| compound | space group | system | theory | remark | highest zone-center phonon [cm⁻¹] | measured |
|---|---|---|---|---|---|---|
| VNi2Al | #225 | - | HSE06 hybrid DFT | without LO-TO splitting | 336 | - |
| In2Ga2N3Sb | R3m | at 4 GPa | r2SCAN meta-GGA | without LO-TO splitting | 659 | - |
| Fe3Ag3O4 | #166 | in the unit cell of Ag3Au3O4 | r2SCAN meta-GGA | without LO-TO splitting | 536 | - |
| 21R-SiC | #160 | +1.2% [1-100] uniaxial strain | r2SCAN meta-GGA | without LO-TO splitting | 956 | unstrained SiC (3C (zinc blende), F-43m): highest zone-centre phonon = 797.5 cm⁻¹ (292 K, FTIR reflectance) |
| Y2SiSe | #123 | - | HSE06 hybrid DFT | without LO-TO splitting | 282 | - |
| ordered MgSe0.75Te0.25 | #8 | -0.5% [010] uniaxial strain | DFT (PBEsol) | without LO-TO splitting | 305 | - |
| Pt2LiB | #164 | - | r2SCAN meta-GGA | without LO-TO splitting | 465 | - |
| ZrTi2GeO8 | #82 | - | r2SCAN meta-GGA | without LO-TO splitting | 786 | - |
| HfSH2 | #160 | in the unit cell of HfSeH2 | HISS | without LO-TO splitting | 1445 | - |
| Pd7In | #139 | +3% [100] uniaxial strain | PET-MAD-S 1.6 (machine-learned potential) | without LO-TO splitting | 211 | - |
| Ti3AgGa2 | #123 | - | HSE06 hybrid DFT | without LO-TO splitting | 265 | - |
| PtCd5 | #65 | in the unit cell of PtAu5 | r2SCAN meta-GGA | without LO-TO splitting | 190 | - |
| AgSbSe | #62 | - | DFT (PBEsol) | without LO-TO splitting | 221 | - |
| BeAg2SnSe4 | I-4 | - | PET-MAD-S 1.6 (machine-learned potential) | without LO-TO splitting | 471 | - |
| triclinic Mg2V2O7 | - | -3% (010) biaxial strain | r2SCAN meta-GGA | without LO-TO splitting | 1057 | - |
| NaCl-type HfC | - | - | HSE06 hybrid DFT | without LO-TO splitting | 423 | - |
| CsTlSiCl5Br | #44 | in the unit cell of CsTlGeCl5Br | DFT (PBEsol) | without LO-TO splitting | 412 | - |
| Cd3AsBr2Cl | #6 | in the unit cell of Cd3SbBr2Cl | DFT (PBEsol) | without LO-TO splitting | 236 | - |
| ordered Sr0.5Ca0.5In2O4 | #216 | - | r2SCAN meta-GGA | without LO-TO splitting | 613 | - |
| Sr2Mg3O5 | #71 | +1.6% [001] uniaxial strain | SevenNet-l3i5+D3(BJ) (machine-learned potential) | without LO-TO splitting | 575 | - |
| Sr2Zn2In2Cd3Ga | C2 | - | DFT (PBEsol) | without LO-TO splitting | 195 | - |
| ZrMn2As2 | I4/mmm | - | r2SCAN meta-GGA | without LO-TO splitting | 297 | - |
| Na4ZnAs2 | #166 | -0.8% (0001) biaxial strain | DFT (PBEsol) | without LO-TO splitting | 332 | - |
| KBeSb | #194 | - | r2SCAN meta-GGA | without LO-TO splitting | 499 | - |
| In5GaP5As | #156 | +2% (11-20) biaxial strain | r2SCAN meta-GGA | without LO-TO splitting | 347 | - |
| FeSeS | #31 | +1.5% shear deformation between [010] and [001] | r2SCAN meta-GGA | without LO-TO splitting | 408 | - |
| MgScCu4 | #216 | +2% [111] uniaxial strain | SevenNet-l3i5 (machine-learned potential) | without LO-TO splitting | 301 | - |
| TiGeAs | I4mm | - | HSE06 hybrid DFT | without LO-TO splitting | 258 | - |
| TlSnBr3 | #148 | in the unit cell of TlSnCl3 | DFT-LDA | without LO-TO splitting | 162 | - |
| MgZrAuAg | #216 | - | PET-OMAD-S (machine-learned potential) | without LO-TO splitting | 238 | - |
| MoPd3 | I4/mmm | - | SevenNet-0 (machine-learned potential) | without LO-TO splitting | 176 | - |
| PtAgCu3 | #160 | - | EAM (force field) | without LO-TO splitting | 252 | - |